First-principles data

When Fe6PtPdMn2 in P4mm, #99 is calculated with GGA-PBEsol (remark: doubtful), the ρ_calc is 10.56 g/cm^3, the mean nearest-neighbor separation is 2.474 angstrom, the lattice parameter a is 2.618 angstrom, the lattice constant c is 17.13 angstrom and the ⟨d⟩ from the Mn site to its 12 NNs is 2.506 angstrom.
We ran r²SCAN on Ga4As3P in P-43m, #215 and found that its ρ_calc is 5.029 g/cm^3, its mean nearest-neighbor separation is 2.408 angstrom, its lattice parameter a is 5.610 angstrom and its ⟨d⟩ from the P site to its 4 NNs is 2.386 angstrom.
We ran r²SCAN on SnGe in P63mc and found that its ρ_calc is 5.526 g/cm^3, its mean nearest-neighbor separation is 2.649 angstrom, its lattice parameter a is 4.318 angstrom, its lattice constant c is 7.120 angstrom and its closest interatomic contact involving tin is 2.649 angstrom.
We ran r²SCAN on Hf2Rh2GaAl in P-6m2, #187 and found that its ρ_calc is 11.08 g/cm^3, its mean nearest-neighbor separation is 2.667 angstrom, its lattice parameter a is 4.395 angstrom, its lattice constant c is 5.910 angstrom and its ⟨d⟩ from the Hf site to its 14 NNs is 2.939 angstrom.
When MnFeNi4 in Pmmm, #47 is calculated with GGA-PBEsol, the ρ_calc is 9.053 g/cm^3, the mean nearest-neighbor separation is 2.456 angstrom, the lattice parameter a is 2.465 angstrom, the b-axis length is 3.454 angstrom, the lattice constant c is 7.445 angstrom and the ⟨d⟩ from the Mn site to its 12 NNs is 2.458 angstrom.
We ran r²SCAN on ZrIr2Pd in P4/mmm, #123 and found that its ρ_calc is 15.44 g/cm^3, its mean nearest-neighbor separation is 2.798 angstrom, its lattice parameter a is 3.999 angstrom, its lattice constant c is 3.915 angstrom and its ⟨d⟩ from the Pd site to its 12 NNs is 2.808 angstrom.
We ran GGA-PBEsol on Sc2AuIn3 in P3m1, #156 (remark: doubtful) and found that its ρ_calc is 8.055 g/cm^3.
When PbSnTe2 in P-1, #2 (P-1 configuration) is calculated with r²SCAN, the ρ_calc is 7.175 g/cm^3, the mean nearest-neighbor separation is 3.202 angstrom, the lattice parameter a is 7.905 angstrom, the b-axis length is 9.130 angstrom and the lattice constant c is 9.135 angstrom.
When Ti4RuRh in P4/mmm, #123 is calculated with r²SCAN, the ρ_calc is 7.181 g/cm^3, the mean nearest-neighbor separation is 2.663 angstrom, the lattice parameter a is 3.071 angstrom, the lattice constant c is 9.699 angstrom and the ⟨d⟩ from the Ru site to its 8 NNs is 2.648 angstrom.
Experiment gives Ni3Se4 (C2/m) a density of 6.88 g/cm³ (wilkmanite) and a = 12.15 Å (powder, diffraction, on the paper's own axes). When monoclinic trinickel tetraselenide is calculated with r²SCAN, the ρ_calc is 7.021 g/cm^3, the mean nearest-neighbor separation is 2.412 angstrom, the lattice parameter a is 12.07 angstrom, the b-axis length is 3.626 angstrom, the lattice constant c is 6.147 angstrom and the β (conventional cell) is 120.1 °.
We ran GGA-PBEsol on MnFe4Co4Ni in P4mm, #99 and found that its ρ_calc is 9.018 g/cm^3, its mean nearest-neighbor separation is 2.439 angstrom, its lattice parameter a is 2.454 angstrom, its lattice constant c is 17.51 angstrom and its ⟨d⟩ from the Co site to its 12 NNs is 2.459 angstrom.
As measured, V2N (P-31m) has a density of 5.99 g/cm³ (specific gravity). When V2N (divanadium nitride) in P42/mnm, #136 is calculated with r²SCAN, the ρ_calc is 6.079 g/cm^3, the mean nearest-neighbor separation is 1.948 angstrom, the lattice parameter a is 4.707 angstrom, the lattice constant c is 2.857 angstrom and the ⟨d⟩ from the V site to its 3 NNs is 1.974 angstrom.
When MgTiCuGa in Pmmm, #47 is calculated with GGA-PBEsol, the ρ_calc is 5.589 g/cm^3, the mean nearest-neighbor separation is 2.676 angstrom, the lattice parameter a is 3.429 angstrom, the b-axis length is 4.111 angstrom, the lattice constant c is 4.331 angstrom and the ⟨d⟩ from the Cu site to its 12 NNs is 2.808 angstrom.
As measured, MgS (cubic, Fm-3m) has a density of 2.68 g/cm³ (298 K). When MgS (magnesium monosulfide) in P63mc, #186 (initial structure: P63mc) is calculated with r²SCAN, the ρ_calc is 2.063 g/cm^3, the mean nearest-neighbor separation is 2.450 angstrom, the lattice parameter a is 4.015 angstrom, the lattice constant c is 13.00 angstrom and the closest interatomic contact involving magnesium is 2.448 angstrom.
We ran r²SCAN on PbIn2Se2Te2 in I-4m2 and found that its ρ_calc is 6.451 g/cm^3, its mean nearest-neighbor separation is 2.720 angstrom, its lattice parameter a is 6.289 angstrom, its lattice constant c is 11.06 angstrom and its ⟨d⟩ from the Pb site to its 6 NNs is 3.075 angstrom.
When ZrHfCu in P4/mmm, #123 is calculated with r²SCAN, the ρ_calc is 9.773 g/cm^3, the mean nearest-neighbor separation is 2.842 angstrom, the lattice parameter a is 3.185 angstrom, the lattice constant c is 11.16 angstrom and the closest interatomic contact involving copper is 2.822 angstrom.
When ZrTiIr6 in Fm-3m (-0.8% uniaxial strain along [001]) is calculated with r²SCAN, the ρ_calc is 17.99 g/cm^3, the mean nearest-neighbor separation is 2.758 angstrom, the smallest first-neighbour distance of iridium is 2.758 angstrom, the longest Ir bond length in the first coordination shell is 2.773 angstrom and the average transverse strain is 0.273 %.
When Sc4C3 in I-43d, #220 (+0.5% equibiaxial strain in (001)) is calculated with HSE06, the ρ_calc is 3.806 g/cm^3, the mean nearest-neighbor separation is 2.247 angstrom, the smallest first-neighbour distance of scandium is 2.246 angstrom, the longest Sc bond length in the first coordination shell is 2.254 angstrom and the strain perpendicular to the (001) plane is -0.290 %.
When Hf3Zr2MnGaSb2 in Amm2, #38 (ferromagnetic (100) sheets with alternating magnetization) is calculated with r²SCAN, the ρ_calc is 9.346 g/cm^3 and the mean nearest-neighbor separation is 2.807 angstrom.
When TaMoSi2C4 in P3m1 is calculated with GGA-PBEsol, the ρ_calc is 6.684 g/cm^3, the mean nearest-neighbor separation is 1.942 angstrom, the lattice parameter a is 3.166 angstrom, the lattice constant c is 21.82 angstrom and the ⟨d⟩ from the Ta site to its 4 NNs is 2.048 angstrom.
We ran r²SCAN on MoCo2Pt in P4/mmm, #123 and found that its ρ_calc is 13.13 g/cm^3, its mean nearest-neighbor separation is 2.612 angstrom, its lattice parameter a is 3.795 angstrom, its lattice constant c is 3.591 angstrom and its ⟨d⟩ from the Mo site to its 12 NNs is 2.636 angstrom.
When Ta7Pd in Pm-3, #200 is calculated with r²SCAN, the ρ_calc is 15.96 g/cm^3, the mean nearest-neighbor separation is 2.690 angstrom, the lattice parameter a is 5.228 angstrom and the ⟨d⟩ from the Pd site to its 12 NNs is 2.923 angstrom.
When CuMoSe4 in P1, #1 (P1 chemical order, 50% hetero-pairs) is calculated with GGA-PBEsol, the ρ_calc is 6.830 g/cm^3, the mean nearest-neighbor separation is 2.436 angstrom, the lattice parameter a is 8.017 angstrom, the b-axis length is 8.278 angstrom and the lattice constant c is 8.624 angstrom.
We ran r²SCAN on Zr2V2Si3 in C2/m, #12 and found that its ρ_calc is 5.506 g/cm^3, its mean nearest-neighbor separation is 2.529 angstrom, its lattice parameter a is 9.945 angstrom, its b-axis length is 3.553 angstrom, its lattice constant c is 6.883 angstrom and its β (conventional cell) is 113.9 °.
We ran r²SCAN on La2Li2HfZrPt4 in C222, #21 and found that its ρ_calc is 10.61 g/cm^3, its mean nearest-neighbor separation is 2.774 angstrom, its lattice parameter a is 5.813 angstrom, its b-axis length is 12.46 angstrom, its lattice constant c is 5.797 angstrom and its ⟨d⟩ from the Li site to its 4 NNs is 2.672 angstrom.
We ran HSE06 on Zn2MoO4 in C2/c, #15 and found that its ρ_calc is 5.094 g/cm^3, its mean nearest-neighbor separation is 1.853 angstrom, its lattice parameter a is 7.937 angstrom, its b-axis length is 11.03 angstrom, its lattice constant c is 4.785 angstrom and its β (conventional cell) is 115.2 °.
When Ti4AlSiC2 in P-6m2, #187 is calculated with r²SCAN, the ρ_calc is 4.197 g/cm^3, the mean nearest-neighbor separation is 2.277 angstrom, the lattice parameter a is 3.054 angstrom, the lattice constant c is 13.25 angstrom and the ⟨d⟩ from the Si site to its 12 NNs is 2.872 angstrom.
When SnSTe in P3m1, #156 is calculated with r²SCAN+rVV10, the ρ_calc is 5.572 g/cm^3, the mean nearest-neighbor separation is 2.733 angstrom, the lattice parameter a is 3.887 angstrom, the lattice constant c is 6.340 angstrom and the closest interatomic contact involving tin is 2.658 angstrom.
When SrLaAgS2Se in Cmcm, #63 is calculated with HSE06, the ρ_calc is 4.994 g/cm^3, the mean nearest-neighbor separation is 2.697 angstrom, the lattice parameter a is 4.171 angstrom, the b-axis length is 13.68 angstrom, the lattice constant c is 11.13 angstrom and the ⟨d⟩ from the Sr site to its 8 NNs is 3.254 angstrom.
When CaSeF6 in C2/m, #12 is calculated with r²SCAN, the ρ_calc is 2.900 g/cm^3, the lattice parameter a is 9.717 angstrom, the b-axis length is 5.938 angstrom, the lattice constant c is 5.627 angstrom and the β (conventional cell) is 124.7 °.
When Sc2RuCu in Fm-3m, #225 is calculated with r²SCAN, the ρ_calc is 6.358 g/cm^3, the mean nearest-neighbor separation is 2.784 angstrom, the lattice parameter a is 6.431 angstrom and the ⟨d⟩ from the Cu site to its 8 NNs is 2.784 angstrom.
When Ni6GaAl5 in Cmmm, #65 is calculated with r²SCAN, the ρ_calc is 6.553 g/cm^3, the mean nearest-neighbor separation is 2.476 angstrom, the lattice parameter a is 4.064 angstrom, the b-axis length is 12.19 angstrom, the lattice constant c is 5.696 angstrom and the ⟨d⟩ from the Ni site to its 8 NNs is 2.481 angstrom.